crystal & space group & functional & r2SCAN volume at 300 K including vibrational effects [A^3/atom] & measured \\
\hline
potassium europium molybdenum oxide KEuMo2O8 & P-1 & r²SCAN, at 300 K with vibrations & 14.76 & - \\
Ca3MoO6 & R-3 & r²SCAN, at 300 K with vibrations & 13.95 & - \\
Y3Ni6Al2 intermetallic & Im-3m & r²SCAN, at 300 K with vibrations & 16.12 & volume = 16.10 Å³/atom (diffraction) \\
V6MnGa intermetallic & Pm-3 & r²SCAN, at 300 K with vibrations & 13.30 & - \\
hexagonal Pd2Ge & - & r²SCAN, at 300 K with vibrations & 15.25 & - \\
erbium iridium germanide ErIrGe2 & Immm & r²SCAN, at 300 K with vibrations & 18.77 & volume = 18.43 Å³/atom (diffraction) \\
normal spinel Al2MgO4 & - & r²SCAN, at 300 K with vibrations & 9.55 & volume = 9.87 Å³/atom (diffraction) \\
zinc manganese tin oxide ZnMnSnO4 & P4122 & r²SCAN, at 300 K with vibrations & 12.16 & - \\